First-principles data

compound  space group  case  experiment  functional  remark  result
Hg₂Ca₃  P4/mbm, no. 127  +1.5% biaxial strain in the (110) plane  -  DFT-PBE  -  strain component in the direction normal to (110) -1.430 %
In₄PAsSb₂  R3m, no. 160  +2% biaxial strain in the (0001) plane, other dimensions held  -  SevenNet-0 (machine-learned potential)  -  E_strained − E_unstrained 6.570 meV/atom; direction-averaged in-plane stress σip (positive for tension) 1.578 GPa
Ag2NiSn  P4/nmm  -1.5% biaxial strain in the (001) plane  -  DFT-PBEsol  -  density of states within about 0.2 eV of the Fermi energy 0.475 states/eV per atom; direction-averaged in-plane stress σip (positive for tension) -1.104 GPa
GaScO₃  C2/m, no. 12  -  -  PET-OMat-S (machine-learned potential)  -  volume 12.2 Å³ per atom
Zn₂SiO₄  I-42d, no. 122  -  Zn2SiO4 (willemite, R-3): band gap = 5.4 eV  DFT-PBEsol  -  computed energy gap 2.54 eV
SrHF  F-43m, no. 216  -1.5% biaxial strain in the (001) plane  -  DFT-PBE  -  computed energy gap 4.52 eV
Mo₄Ta₃Ti  Cmm2, no. 35  -  -  DFT-r2SCAN  -  longest Mo bond length in the first coordination shell 3.239 Å
AgLa₃  P6₃/mmc, no. 194  at 3 GPa  -  DFT (LDA)  -  density of states within about 0.2 eV of the Fermi energy 1.215 states/eV per atom
BN  P-6m2, no. 187  at 4 GPa  BN (P-6m2) at ambient pressure: optical gap = 6.04 eV (deep-UV cryogenic micro-photoluminescence of the exciton)  GFN1-xTB (tight binding)  -  computed energy gap 3.77 eV
rutile SnO2  P42/mnm  -  highest zone-centre phonon = 776 cm⁻¹ (rutile, single crystal, B2g, Raman)  DFT-r2SCAN  without LO-TO splitting  highest optical phonon frequency at Γ 765 cm^-1
Sn2HfTiO6  Fm-3m  -  -  AM05  -  volume 12.8 Å³ per atom
MnGeO4  Cmmm  -  -  MACE-MPA-0 (machine-learned potential)  -  compression modulus 181 GPa
Ga₅NP₂As₂  R3m, no. 160  -  -  DFT-PBE  -  E_f -0.22 eV atom⁻¹
GaB4P5  Cm  +2.4% biaxial strain in the (001) plane, other dimensions held  -  LAK  -  me* 0.32 m_0
Sb₂Te₃  R-3m, no. 166  -2% biaxial strain in the (0001) plane  -  PBE+D3(BJ)  -  strain component in the direction normal to (0001) 2.169 %
AlZr₂Hf  Fm-3m, no. 225  -  -  DFT-PBE  without LO-TO splitting  highest optical phonon frequency at Γ 243 cm^-1
hexagonal TiB₂  -  -  C44 = 260 GPa (single crystal, dynamic resonance), Poisson's ratio = 0.11 (AlB2 type), longitudinal speed of sound = 11.23 km/s (ceramic, hot pressed, 98.9% TiB2, 1% void fraction), transverse speed of sound = 7431 m/s (ceramic), Debye temperature = 1217 K (from elastic constants, resonant ultrasound spectroscopy)  SevenNet-l3i5 (machine-learned potential)  -  c44 183.8 GPa; ν_VRH 0.211; longitudinal sound speed in the polycrystalline material 10.47 km/s; S-wave velocity of the polycrystalline material 6.334 km/s; Debye temperature from elastic constants 1018 K
PdPtMg₂  Fm-3m, no. 225  -  -  PET-OMat-S (machine-learned potential)  -  E_f -0.79 eV atom⁻¹
CuAl5  Pmmn  at 3 GPa  -  DFT-r2SCAN  -  a-axis lattice constant 2.805 Å; b-axis lattice constant 13.62 Å; c-axis lattice parameter 4.611 Å; D_calc 3.742 g/cm3; ⟨dNN⟩ 2.664 Å; d_min(Cu–first shell) 2.639 Å
GaIn₃Sb₄  Amm2, no. 38  -  -  DFT-PBE  without LO-TO splitting  highest optical phonon frequency at Γ 169 cm^-1
Al₅In₃N₈  P3m1, no. 156  -  -  DFT-r2SCAN  -  a-axis lattice constant 3.258 Å; c-axis lattice parameter 21.36 Å; D_calc 5.001 g/cm3; ⟨dNN⟩ 1.937 Å
famatinite Cu₃SbS₄  I-42m, no. 121  +0.75% biaxial strain in the (001) plane  -  DFT-r2SCAN  -  strain component in the direction normal to (001) -0.991 %
Al₂Mg₃N₄  C2/c, no. 15  -1.5% biaxial strain in the (010) plane  -  GLLB-SC  -  computed smallest direct gap 5.059 eV
Co₁₅La₂SmHo₂  P4/mmm, no. 123  -  -  DFT-PBE  -  a-axis lattice constant 3.934 Å; c-axis lattice parameter 20.50 Å
A15 IrTi₃  Pm-3n, no. 223  -2% biaxial strain in the (111) plane  unstrained IrTi3 (Pm-3n): a = 5.008 Å (polycrystal, 295 K, powder XRD)  DFT-r2SCAN  -  a-axis lattice constant 4.989 Å; D_calc 8.997 g/cm3; ⟨dNN⟩ 2.550 Å; d_min(Ti–first shell) 2.499 Å; longest Ti bond length in the first coordination shell 3.124 Å; strain component in the direction normal to (111) 3.276 %
RbKRhF6  F-43m  -1.5% uniaxial strain along [001]  -  DFT-PBEsol  -  density of states within about 0.2 eV of the Fermi energy 0.798 states/eV per atom; degree of spin polarisation around EF -99.35 %; maximum site-projected spin moment 0.684 μB
InSb-I  -  +1% uniaxial strain along [111]  -  PET-MAD-S 1.6 (machine-learned potential)  -  min. optical phonon freq. at Γ (imag. as negative) 172.6 cm^-1
PtSnTe₄  -  nanosheet, +1.2% biaxial strain in its plane  -  HSE03  -  E_vac − E_VBM 5.10 eV
Y3O4Cl  P4/mmm  -  -  MACE-MPA-0 (machine-learned potential)  -  c11 184.4 GPa; c12 57.83 GPa; c13 15.83 GPa; c33 66.48 GPa; c44 -22.93 GPa
GaInSc₂Cd₂O₈  C2/m, no. 12  -3% biaxial strain in the (010) plane  -  DFT-PBE  -  me* 0.25 m_0
Cd₂Mg₂SeTe₃  Pmmm, no. 47  -  -  DFT-PBEsol  -  E_f -0.60 eV atom⁻¹
MnS  R-3m, no. 166  +0.8% uniaxial strain along [0001]  -  WC  -  net magnetization 0.00 μB per atom